First-principles data

r2SCAN predicts that rutile magnesium fluoride (P42/mnm) has a modulus of elasticity in shear (isotropic) of 56.4 GPa, an E (polycrystalline average) of 144 GPa, an isotropic Poisson's ratio of 0.278, an elastic tensor component C11 of 147 GPa, an elastic tensor component C12 of 98.5 GPa and an elastic tensor component C13 of 67.5 GPa. When it is measured, the shear modulus is 53.9 GPa, the Young's modulus is 115 GPa, the Poisson's ratio is 0.269, the C11 is 140.2 GPa (sellaite, single crystal), the C12 is 90.03 GPa (single crystal, 300 K) and the C13 is 61.5 GPa (tetragonal, single crystal, 298 K).

LDA predicts that sodium trihydrogen selenite (NaH3Se2O6) (P21/c) has a lattice parameter along the a axis of 5.613 Å, a length of lattice vector b of 4.523 Å, a c of 11.425 Å and a ∠(a, c) of 118.68 °.

r²SCAN0 predicts that dysprosium vanadate (DyVO4) (I41/amd) has a modulus of elasticity in shear (isotropic) of 57.8 GPa, an E (polycrystalline average) of 154 GPa, an isotropic Poisson's ratio of 0.331, an elastic tensor component C11 of 277 GPa, an elastic tensor component C12 of 51.7 GPa and an elastic tensor component C13 of 94.5 GPa. When it is measured, the C11 is 242 GPa and the C12 is 50 GPa.

vdW-DF2 predicts that rocksalt thorium monosulfide has an enthalpy of formation of -1.82 eV/atom. Experimentally, it has a formation enthalpy of -395.4 kJ/mol (298.15 K).